Simulation summary

revPBE+D3 predicts that pyrochlore Y2Ti2O7 has a computed E_gap of 2.88 eV. Measurements on Mg1 O1 (Fm-3m) find a volume of 9.44 Å³/atom (diffraction). r²SCAN+D4 predicts that Mg1 O1 (#225) has a volume per atom of 9.2 Å³/atom.